r2SCAN meta-GGA gives CaHf(AsO4)2 in No. 12 a high-frequency dielectric constant ε∞ (r2SCAN) of 3.18. r2SCAN+rVV10 predicts that Ca2Co3As4 in No. 115 has a formation energy from the elements of -0.6 eV per atom. r2SCAN+rVV10 predicts that Ga3PSe3 in Pmn21 has an atomic volume of 23 A^3/atom. r2SCAN meta-GGA predicts that CuCo4S8 in No. 216 has a formation energy from the elements of -0.4 eV per atom. OFR2 predicts that HfAu2 in I4/mmm has a theoretical density of 17.61 g/cc and a total DOS at the Fermi energy of 0.53 per eV per atom. r2SCAN meta-GGA predicts that fergusonite LuNbO4 in No. 15 has a lattice thermal conductivity along the a axis at 300 K from the Boltzmann transport equation with r2SCAN of 5.39 W/mK, a b-axis lattice thermal conductivity at 300 K from the Boltzmann transport equation with r2SCAN of 4.03 W/mK, a κL,c(300 K) from DFT (r2SCAN) + phonon BTE of 5.22 W/mK, a Λ at κ_cum/κL = 0.5 (r2SCAN phonon BTE, 300 K) of 19.3 nm, a lattice contribution to the thermal conductivity at 300 K (directional average, single isotope per element, r2SCAN + BTE) of 4.92 W/mK and a four-phonon scattering fraction for heat-carrying modes at 300 K from the Boltzmann transport equation with r2SCAN of 7.5 %. Ziman's formula (on r2SCAN's electron-phonon coupling, with PBEsol's spin-orbit correction) predicts that LiPaPd6 in No. 123 has a (1/ρ)(dρ/dT) of the phonon-limited resistivity at 300 K in r2SCAN with any SOC correction of 0.355 % per K. r2SCAN meta-GGA predicts that BiRhSe in No. 198 has a lattice thermal conductivity along the most conductive direction at 300 K (BTE, r2SCAN) of 10.44 W/mK. r2SCAN meta-GGA predicts that BaMg2O3 in No. 71 has a theoretical density of 4.90 g/cc and an atomization energy per atom of 5.19 eV per atom. r2SCAN meta-GGA gives ScCo3C in No. 221 a magnetization M of 0.6 μ_B/atom. r2SCAN meta-GGA predicts that the (01-15) surface plane of Li3Ho5S8 in No. 166 has a surface energy of 0.8 J/m^2. HSE06 hybrid DFT predicts that ScIn3S6 in No. 141 has a formation energy from the elements of -1.0 eV per atom. r2SCAN meta-GGA predicts that CuMnO2 in C2/m has an atomic volume of 11 A^3/atom. As measured, it has a volume of 11.38 Å³/atom (diffraction). r2SCAN meta-GGA gives LiSrSb in No. 62 a rigidity modulus of 28 GPa and a Young modulus of 66 GPa. r2SCANh gives alpha-PbO2-type GeO2 a calculated direct band gap of 3.94 eV, a theoretical density of 6.42 g/cc and an E_hull (compound itself excluded from the hull) of 37 meV per atom. Experimentally, GeO2 (amorphous) has a density of 3.667 g/cm³. Experimentally, GeO2 (rutile, P42/mnm) has an optical gap of 5.35 eV (direct-allowed transition). Ziman's formula (on r2SCAN's electron-phonon coupling, with PBEsol's spin-orbit correction) predicts that Hf2NbC3 in No. 164 has a (1/ρ)(dρ/dT) of the phonon-limited resistivity at 300 K in r2SCAN with any SOC correction of 0.446 % per K. a learned potential, harmonic, on a structure that the potential relaxed and DFT didn't predicts that Zr3GeO in No. 63 has a frequency of the softest zone-centre optic mode with a machine-learning interatomic potential (negative when imaginary) of 117 1/cm, a MLIP highest zone-center phonon frequency without the non-analytical correction of 464 1/cm, a phonon ω_min over cell-doubling q (ML potential, < 0 if imaginary) of 65 1/cm, a wavenumber of the largest imaginary mode from a machine-learned force field (written as negative, 0 if absent) of 0 1/cm, a highest phonon frequency from a machine-learned interatomic potential of 466 1/cm and a first moment of the normalised phonon DOS from a machine-learned potential of 225 1/cm. r2SCAN meta-GGA predicts that Y3Au4Zn2 in No. 44 has a magnetization M of 0.0 μ_B/atom. HSE06+D3 gives Sr3Sc2O5Br2 in No. 139 an atomic volume of 17 A^3/atom. HSE06 hybrid DFT predicts that Gd3Cu3Sb4 in No. 220 has a calculated band gap Eg of 0.5 eV. HSE06 hybrid DFT gives Hg4CdTeSe4 in I-4m2 a theoretical density of 7.39 g/cc and an E_hull (compound itself excluded from the hull) of 9 meV per atom. r2SCANh predicts that Ba2Lu2O5 in No. 46 has an atomic volume of 18 A^3/atom. r2SCAN meta-GGA predicts that Zr4N3 in No. 166 has a formation energy from the elements of -1.7 eV per atom. Boltzmann equation in r2SCAN+U gives ilmenite NiTiO3 in No. 148 (remark: without scattering by spins) a r2SCAN+U anisotropy ratio (max/min) of the lattice thermal conductivity at 300 K of 1.05, a lattice thermal conductivity along the least conductive direction at 300 K (r2SCAN+U) of 12.01 W/mK and a κl,avg (300 K, phonon BTE, r2SCAN+U) of 12.20 W/mK.